Computed values

crystal  symmetry  system  theory  calculated band gap [eV]  measured
triclinic C₁₈H₄Cl₄As₄S₄  P1̄, No. 2  at 0.5 GPa  DFT-LDA  0.72  -
orthorhombic Rh₂NiAgAl₄  Amm2, No. 38  at 10 GPa  HSE  0.00  -
monoclinic Ni₅S₅O₃  Cm, No. 8  -  PBEsol+DMFT  0.00  -
orthorhombic Y₃Cu₄Ge₄  Immm, No. 71  +3% uniaxial strain along [001], other dimensions held  HSE  0.00  -
monoclinic ordered MnSi₀.₅Ge₀.₅  P2₁, No. 4  -  HSE  0.00  -
tetragonal TaCo₄Ge₅  P4/mmm, No. 123  -  HISS  0.00  -
monoclinic K₂CaMn₂Te₄  Cm, No. 8  -  HSE  2.71  -
rhombohedral CoPt  R3̄m, No. 166  at 10 GPa  r²SCAN-L  0.00  CoPt (phase not stated) at ambient pressure: band gap = 0 eV (metallic, no gap)
rhombohedral silver aluminum sulfide  R3m, No. 160  -  DFT-LDA  1.56  AgAlS2 (chalcopyrite, I-42d): band gap = 3.13 eV
orthorhombic SrMnNiGe₂  F222, No. 22  F222 order  HSE  0.00  -
MoF6  P-31m  -  B1WC  5.63  -
trigonal NbMo₂S₃Se₃  P3m1, No. 156  -  r²SCAN+rVV10  0.00  -
Y4FeRuCo2  Pm  -  optB88-vdW  0.00  -
cubic TiGa₇  Fm3̄m, No. 225  on the lattice of TiAl7  HSE  0.00  -
tetragonal LaPdMnGe₂  I4̄m2, No. 119  spins parallel  GGA-PBEsol  0.00  -
CoPd  Pm-3m  -  GW (G0W0 from PBE)  0.00  Pd0.5Co0.5 (alloy): band gap = 0 eV (metallic, no gap)
tetragonal MnAu₅Ag₂  I4/mmm, No. 139  -  mBEEF  0.00  -
rhombohedral Ru₃NiSi₄  R3, No. 146  on the lattice of Fe3NiSi4  rMS-RPBEl  0.00  -
pyrite-type palladium diselenide  -  at 6 GPa  HSE03  0.00  PdSe2 (Pbca) at ambient pressure: band gap = 0.4 eV (powder, resistivity)
orthorhombic Ga₄PAsSb₂  Amm2, No. 38  at 0.5 GPa  sX-LDA  0.38  -
trigonal sulfur  P3₂21, No. 154  at 1.5 GPa  HSE06+D3  3.15  S (orthorhombic, Fddd) at ambient pressure: band gap = 2.6 eV
NiAs-type beryllium selenide  -  -  WC  0.44  BeSe (F-43m): band gap = 4.0 eV
Nb10Pb7  P-31m  -1.6% biaxial strain in the (0001) plane  HISS  0.00  -
orthorhombic Mg₂ScSbN₄  Pmn2₁, No. 31  -  HSE  3.64  -
cubic LiNbIrGa  F4̄3m, No. 216  -  GGA-PBEsol  0.33  -
monoclinic BaCaAl₄O₈  Pm, No. 6  -2.25% biaxial strain in the (100) plane  HSE  6.18  -
Nb3W6Ta2Mo  Immm  -  HISS  0.00  -
C16H10CdN4S4  C2  -  SCAN+rVV10  2.80  -
Sc6TeSe  Amm2  +3% biaxial strain in the (001) plane  AM05  0.00  -
PbSnTe2  P-1  -  HSE  0.56  -
tetragonal MgMn₄Se₂Te₃  I4̄m2, No. 119  spins ferromagnetic  HSE  1.83  -
tetragonal ZnCoS₂  P4̄m2, No. 115  -  HSE12s  3.24  -